Simulation summary

Compound & Space group & System & Method & Result & expt. \\
\hline
rhombohedral Mg2Zn2SeTe3 & R3m & -1% [11-20] uniaxial strain & DFT (PBEsol) & E_strained − E_unstrained 0.469 meV per atom; uniaxial stress σ (positive in tension) -0.524 GPa & - \\
orthorhombic MoZrTa2P4 & Pmm2 & in the Ta2NbMoP4 lattice & DFT (PBEsol) & DOS within ~0.2 eV of E_F 0.247 states/eV per atom & - \\
monoclinic dibismuth triselenide & P2_1/m & - & PET-OMAD-S (machine-learned potential) & compression modulus 27 GPa & Bi2Se3 (R-3m): bulk modulus = 32.9 GPa (powder, equation-of-state fit) \\
cubic CrMo2W & F-43m & -0.75% equibiaxial strain in (001) & DFT-LDA & average volume per atom 14 A^3/atom & - \\